Computed values

formula	space group	system	theory	remark	net spin moment [μB/atom]	experimental value
CoNiCu10	C2/m	-	mBEEF	-	0.16	-
Ni4Au	R-3m	at 6 GPa	DFT-r2SCAN	-	0.58	-
Mn3ZnC	Pm-3m	+1.2% biaxial strain in the (110) plane	DFT-PBEsol	-	1.20	unstrained Mn3ZnC (perovskite, Pm-3m): saturation moment per atom 0.6 μB
YTiPdCu	F-43m	-	DFT-HSE06	-	0.50	-
D03 Fe3Si	-	under uniaxial strain of -3.6% in the [110] direction, other dimensions fixed	DFT-r2SCAN	-	1.58	unstrained Fe3Si (D0_3, Fm-3m): saturation moment per atom 1.15 μB (polycrystal, 300 K, MPMS magnetometry)
FeGa2Te4	P-42m	-3.6% uniaxial strain along [001]	DFT-HSE06	not the ground state	0.57	-
GdCuOSe	P4/nmm	+1.5% [100] uniaxial strain	DFT-HSE06	-	1.75	-
L12 Ni3Co	-	+2.4% biaxial strain parallel to (001), zero out-of-plane strain	DFT-r2SCAN	doubtful: the cells may be in different spin or electronic states, so their differences needn't come from the stated change	1.07	unstrained Ni3Co (alloy, Fm-3m): saturation moment per atom 0.9625 μB (magnetic induction)